{"formula": "ordered AlP0.5Sb0.5", "sg": "R3m, rhombohedral", "case": "P = 3 GPa", "xc": "hybrid DFT (HSE06)", "computed band gap [eV]": 0.85}
{"formula": "ordered CdS0.5Se0.5", "sg": "R3m, rhombohedral", "xc": "hybrid DFT (HSE06)", "computed band gap [eV]": 1.65}
{"formula": "RbLuS2", "sg": "P63/mmc", "xc": "DFT (r2SCAN)", "atomic volume [Å³ per atom]": 26.1, "lab value": "RbLuS2 (R-3m): volume 26.25 Å³/atom (293 K, diffraction)"}
{"formula": "Sc3Au2Sn3", "sg": "P-62m, hexagonal", "case": "at the lattice parameters of Sc3Ir2Sn3", "xc": "DFT (r2SCAN)", "computed band gap [eV]": 0.00}
{"formula": "K2SrSnS4", "sg": "I-42m", "xc": "SevenNet-0+D3(BJ) (machine-learned potential)", "atomic volume [Å³ per atom]": 26.0}
{"formula": "A15 Nb3Te", "xc": "DFT (r2SCAN)", "density of states within about 0.4 eV of the Fermi energy [states/eV per atom]": 0.500}
{"formula": "pyrochlore Ca2Ta2O7", "case": "P = 7.5 GPa", "xc": "r2SCANh", "computed band gap [eV]": 3.59}
{"formula": "MgY2Se4", "sg": "R-3m, rhombohedral", "xc": "PET-OMAD-S+D3(BJ) (machine-learned potential)", "formation enthalpy [eV/atom]": -1.36}
{"formula": "ordered ZrIn0.5Al0.5", "sg": "P4/mmm, tetragonal", "xc": "hybrid DFT (HSE06)", "density of states within about 0.2 eV of the Fermi energy [states/eV per atom]": 0.506, "⟨vF⟩ [10⁵ m/s]": 5.231, "isotropic shear modulus μ (Hill approximation) [GPa]": 60.92, "aggregate Young's modulus Y (VRH) [GPa]": 153.2, "elastic stiffness coefficient c11 [GPa]": 188.4, "elastic stiffness coefficient c12 [GPa]": 65.79}
{"formula": "Ba2CdTeO6", "sg": "R-3, rhombohedral", "case": "(0001) plane strained biaxially by +3.6%, remaining dimensions unchanged", "xc": "DFT (r2SCAN)", "lowest ω_opt(Γ) (< 0 if imaginary) [cm^-1]": 66.08, "average electronic part of the relative permittivity": 4.238, "polarization-averaged long-wavelength refractive index": 2.059}
{"formula": "Si5C3", "sg": "R3m, rhombohedral", "case": "uniaxial ε_[0001] = +2%, ε⊥ = 0", "xc": "r2SCAN+D3(BJ)-ATM", "density of states within about 0.2 eV of the Fermi energy [states/eV per atom]": 0.161, "strain energy [meV per atom]": 7.007, "applied uniaxial stress (σ > 0 for tension) [GPa]": 8.784}
{"formula": "SnPtO4", "sg": "P2/m, monoclinic", "xc": "PET-OMAD-S (machine-learned potential)", "remark": "without LO-TO splitting", "highest-frequency Γ mode without LO–TO splitting [cm^-1]": 740}